compound & symmetry & case & functional & result & experiment \\
\hline
tetragonal ordered In0.625Ga0.375N & No. 81 & - & PBE & a 4.862 Å; unit-cell parameter c 9.633 Å & - \\
monoclinic ordered Ga0.6Al0.4As0.2Sb0.8 & No. 8 & - & PBEsol & a 14.16 Å; lattice constant b 4.277 Å; unit-cell parameter c 10.46 Å; ρ 4.975 g/cm3; avg. NN distance rNN 2.578 Å; interaxial angle β in the conventional cell 119.6 deg & - \\
orthorhombic OsRu3B8 & No. 38 & - & LDA & a 4.609 Å; lattice constant b 5.668 Å; unit-cell parameter c 8.021 Å & - \\
tetragonal TiMoCoAl5 & No. 123 & - & PBE & a 3.746 Å; unit-cell parameter c 8.384 Å & - \\
Sn2GeSi3N8 & Imm2 & - & PBE & a 5.894 Å; lattice constant b 5.948 Å; unit-cell parameter c 8.325 Å & - \\
orthorhombic PbClI & No. 62 & - & PBE & a 8.697 Å; lattice constant b 4.408 Å; unit-cell parameter c 11.27 Å & - \\
GeCrTe3 & - & Al substitutional on Ge in a sheet, 1 in 6 & PBEsol & a 6.728 Å; thickness d from the bottommost to the topmost atom 3.483 Å; avg. dopant–NN distance (4 neighbors) 2.556 Å; relative variation of the area per atom -1.723 % & - \\
monoclinic ordered In0.6Al0.4As0.2Sb0.8 & No. 8 & Si substitutional on In (site 2 of 3), 1 in 9 & PBE & a 14.91 Å; lattice constant b 4.497 Å; unit-cell parameter c 11.00 Å; avg. dopant–NN distance (4 neighbors) 2.613 Å; relative variation of the volume per atom -1.079 % & - \\
hexagonal MnPdGe & No. 189 & - & PBEsol & a 7.032 Å; unit-cell parameter c 2.985 Å & a = 6.639, c = 3.577 Å (diffraction) \\
Nb3VSe4Te4 & P3m1 & I substituting for Te (site 3 of 4), 25% I & PBE+D3(BJ) & a 3.508 Å; unit-cell parameter c 25.48 Å; avg. dopant–NN distance (3 neighbors) 2.794 Å; relative variation of the volume per atom 1.028 % & - \\
rhombohedral Al4BiAs2Sb & No. 160 & - & PBE & a 4.260 Å; unit-cell parameter c 41.88 Å; ρ 4.455 g/cm3; avg. NN distance rNN 2.552 Å; minimum distance between any two atoms 2.485 Å & - \\
orthorhombic Cu3Al & No. 59 & Zn substitutional on Al, 25% Zn & PBE & a 4.242 Å; lattice constant b 5.211 Å; unit-cell parameter c 4.506 Å; avg. dopant–NN distance (12 neighbors) 2.607 Å; relative variation of the volume per atom -0.169 % & - \\
trigonal TaWMoP3 & No. 156 & - & r2SCAN & a 3.260 Å; unit-cell parameter c 9.703 Å & - \\
Ge2Sb4SeTe7 & P1 & - & r²SCAN+rVV10 & a 4.215 Å; lattice constant b 7.285 Å; unit-cell parameter c 14.14 Å & - \\
Au3AgIn & P3m1 & - & PBE & a 4.599 Å; unit-cell parameter c 5.738 Å & - \\
orthorhombic VTiSi2 & No. 47 & - & PBE & a 3.439 Å; lattice constant b 3.770 Å; unit-cell parameter c 4.260 Å & - \\
W2Mo2Se3Te5 & Pm & As substituting for Te (site 3 of 5), 1 in 10 & r²SCAN+D3(BJ) & a 6.155 Å; lattice constant b 3.397 Å; unit-cell parameter c 13.48 Å; avg. dopant–NN distance (3 neighbors) 2.537 Å; relative variation of the volume per atom -2.320 % & - \\
rhombohedral ordered Sc0.4In0.2Al0.4N & No. 160 & Pb substitutional on In, 1 in 4 & PBEsol & a 3.083 Å; unit-cell parameter c 37.94 Å; avg. dopant–NN distance (6 neighbors) 2.316 Å; relative variation of the volume per atom 0.983 % & - \\
In2TeSe & R3m & under -4.5% of biaxial strain in the (0001) plane (on the ordered crystal's own axes) & PBE+D3(BJ) & a 3.995 Å; unit-cell parameter c 26.23 Å & - \\
orthorhombic ordered Mg0.75Zn0.25O & No. 65 & - & PBEsol & a 5.971 Å; lattice constant b 8.453 Å; unit-cell parameter c 2.993 Å & - \\
rhombohedral ordered AlP0.2As0.6Sb0.2 & No. 160 & - & LDA & a 4.028 Å; unit-cell parameter c 49.45 Å & - \\
Ag2CuAl9 & P4/mmm & Si substituting for Al (site 2 of 4), 1 in 36 & PBEsol & a 3.981 Å; unit-cell parameter c 11.99 Å; avg. dopant–NN distance (12 neighbors) 2.841 Å; relative variation of the volume per atom -0.253 % & - \\
orthorhombic MoB4 & No. 71 & - & PBEsol & a 2.942 Å; lattice constant b 4.948 Å; unit-cell parameter c 5.756 Å & - \\
cubic La2Pt2O7 & No. 227 & - & PBEsol & a 10.48 Å & - \\